Simulation summary

Pt₂GeSi (space group Pmc2₁) by PBE → volume 16.2 Å³ per atom
fcc platinum by LAK → volume 16.0 Å³ per atom [observed: volume 15.08 Å³/atom (diffraction)]
FeCo₄ (space group C2/m) by MEAM (force field) → min. optical phonon freq. at Γ (imag. as negative) 138.4 1/cm
TaNbSe2Te2 (space group Cm) by PBE+D3(BJ) → volume 23.3 Å³ per atom
Rb₂Al₂As₂O₇ (space group Imm2), N on the O site (3-fold site), 14.3% N by HSE06@PBE (remark: doubtful) → calculated widest band gap in the vicinity of the Fermi level 2.409 eV
SnSiO4 (space group P-421m) by HSE06@PBE → calculated band gap Eg 3.58 eV
gamma-tellurium dioxide, (010) slab, 7.7 Å film by PBE → mean nearest-neighbour distance 1.890 angstrom, film thickness measured between the outermost atomic centers 6.843 angstrom, shortest nearest-neighbor distance 1.815 angstrom
Ta2Se3S (space group P3m1) by PBE+D3(BJ) → density of electronic states g(E) within roughly 0.4 eV on either side of the Fermi level 0.468 states/eV per atom